Computed values

TaMo5 (P2/m), uniaxial [100] strain of +2%, laterally clamped by hybrid DFT (HSE06) => DOS within ~0.2 eV of EF 0.395 states/eV per atom, strain energy 8.288 meV atom⁻¹, stress along the uniaxial loading direction (positive for tension) 8.402 GPa
FeB2O4 (C2/c) by DFT-PBEsol (remark: not the ground state) => E_form -2.0 eV per atom
SrZn2GaSi (I4mm) by MS0 => volume 19 Å³/atom
In4GaAsSb4 (Imm2), (001) plane strained biaxially by +2.4%, remaining dimensions unchanged by PET-OMat-S (machine-learned potential) => strain energy 10.09 meV atom⁻¹, ⟨σ∥⟩ (tension positive) 1.903 GPa
BaIn2 (Fd-3m) by MS-PBEl => DOS within ~0.2 eV of EF 0.606 states/eV per atom
Mg3N2 (P6_3/mmc) by DFT (r2SCAN) => calculated energy gap 2.0 eV [experiment: Mg3N2 (anti-bixbyite, Ia-3): band gap = 2.8 eV]
In3GaAs4 (R3m) by LAK => calculated minimum vertical band gap 0.382 eV [experiment: In3GaAs4 (alloy, F-43m): band gap = 0.57 eV (13 K, photoluminescence)]
A15 V3As (Pm-3n) by SevenNet-0 (machine-learned potential) => min. optical phonon freq. at Γ (imag. as negative) 113.7 1/cm
PtMnS4 (P2/m) by hybrid DFT (HSE06) (remark: not the ground state) => magnetic moment per atom 0.5 μB per atom
PbZn3Hg2S5Se (Cm) by r2SCAN+rVV10 => calculated minimum vertical band gap 1.129 eV
RaMgPH (P3m1), (0001) plane strained biaxially by +1%, remaining dimensions unchanged by r2SCAN+D3(BJ) (remark: without LO-TO splitting) => maximum zone-center phonon frequency (no LO-TO splitting) 1031 1/cm
Nb2Ta2GeSi (P4mm) by DFT (r2SCAN) (remark: without LO-TO splitting) => maximum zone-center phonon frequency (no LO-TO splitting) 383 1/cm
Li2TlGaS4 (I-4) by PET-OMAD-S+D3(BJ) (machine-learned potential) => compression modulus 45 GPa
Nb2Ru3Co (R-3m) by MACE-MPA-0 (machine-learned potential) => G_VRH 51.74 GPa, Young's modulus E in the Hill approximation 144.6 GPa, elastic tensor component C11 325.4 GPa, elastic tensor component C12 217.3 GPa, elastic tensor component C13 181.7 GPa, elastic tensor component C33 306.8 GPa
Fe7Mn (Im-3m) by DFT (r2SCAN) => DOS within ~0.2 eV of EF 0.672 states/eV per atom, spin polarization around the Fermi energy -59.84 %, largest local magnetic moment (spin contribution) 3.440 μB
Hf3TiRh2 (P4mm), -2.25% isotropic strain within the (001) plane by PET-OMAD-S (machine-learned potential) => volume 17 Å³/atom
LaPtZn (P6_3/mmc) by SevenNet-l3i5 (machine-learned potential) (remark: doubtful: it relaxed to a cell whose proportions differ from the given one's by over 8%; without LO-TO splitting) => maximum zone-center phonon frequency (no LO-TO splitting) 171 1/cm
ScTaP (P4/nmm) by TPSS => E_form -1.0 eV per atom
W5Ru3 (P4/mmm) by DFT (LDA) => volume 15 Å³/atom
ScZr3N (Pm-3m) by DFT (LDA) => DOS within ~0.2 eV of EF 0.901 states/eV per atom
WAlN2 (P3m1) by RPA@r2SCAN (remark: doubtful: it includes the strain energy of another functional's geometry) => E_form -0.6 eV per atom
SrBi2Ga2O7 (R32) by DFT-PBEsol => conduction-band effective mass 0.91 mₑ
Ti2SiO6 (C2) by G0W0+BSE => Eb^exc of the direct-exciton ground state 1.458 eV, lowest dipole-allowed exciton energy 5.545 eV, real part of the complex refractive index at 589 nm with excitonic effects 1.785
AgCa2GaSe4 (I-42m) by DFT (r2SCAN) => E_form -1.2 eV per atom